Within r²SCAN, CaHOF in R3m (+0.8% (0001) biaxial strain) is found to have a volume of 13.8 Å3/atom.

NbIrCuAl in F-43m was studied in r²SCAN (remark: without LO-TO splitting), where its highest phonon wavenumber at q = 0 (without LO–TO splitting) equals 284 cm⁻¹.

Within r²SCAN, Al3RuMn2 in P4/mmm is found to have a volume of 13.6 Å3/atom.

Ir2InCd in P4/mmm was studied in MS2, where its density of states N(E) averaged over approximately EF ± 0.2 eV equals 0.282 states/eV per atom and its ⟨vF⟩ equals 8.191 10⁵ m/s.

TeBr3 in Cm (at a pressure of 2 GPa) was studied in HSE06+D3 (remark: without LO-TO splitting), where its highest phonon wavenumber at q = 0 (without LO–TO splitting) equals 241 cm⁻¹.

Within GGA-PBEsol, HfPtNi2 in P4/mmm is found to have a lowest ω_opt(Γ) (< 0 if imaginary) of 113.2 cm⁻¹.

Within GGA-PBEsol, MgLi2SnTe4 in I-4 (at 3 GPa) is found to have a lowest ω_opt(Γ) (< 0 if imaginary) of 18.53 cm⁻¹.

AlInGa4PAs5 in Pmm2 was studied in GGA-PBEsol (remark: doubtful), where its total (electronic + ionic) dielectric constant equals 14.9.

CdPb4STe4 in R3m was studied in r2SCAN+rVV10, where its formation energy per atom equals -0.51 eV per atom.

Within N12, Sc2O2S in P-3m1 is found to have a theoretical energy band gap of 1.98 eV.

Within SevenNet-l3i5 (machine-learned potential), Cu4NbMg in F-43m is found to have a volume of 13.9 Å3/atom.

Within r²SCAN, chalcopyrite-type ZnSiP2 (-2% axial strain in the [110] direction) is found to have a cell length a of 5.324 angstrom, a lattice parameter c of 10.56 angstrom, a volumetric mass density of 3.449 g/cm³, a mean nearest-neighbour (NN) spacing of 2.270 angstrom, a distance from phosphorus to the closest atom in its first coordination shell of 2.246 angstrom and a distance from P to its farthest first-shell neighbor of 2.357 angstrom. As measured, unstrained ZnSiP2 (I-42d) has a = 5.4, c = 10.44 Å and a density of 3.39 g/cm³ (X-ray).

Within HSE, Sn2Mg2P3As in C2 (+0.75% (001) biaxial strain) is found to have a distance from As to its farthest first-shell neighbor of 2.628 angstrom and an ε⊥ (normal to the (001) plane) of -0.660 %.

LaSrGe4 in I-4m2 was studied in r2SCAN+D3(BJ) (remark: doubtful: it includes the strain energy of another functional's geometry), where its formation energy per atom equals -0.67 eV per atom.

LaCa2N2 in R-3m was studied in HSE06+D3(BJ) (remark: without LO-TO splitting), where its highest phonon wavenumber at q = 0 (without LO–TO splitting) equals 523 cm⁻¹.

Within MACE-MPA-0 (machine-learned potential), Cu4CdSrO6 in Pmm2 (+2.4% (001) biaxial strain) is found to have a volume of 13.3 Å3/atom.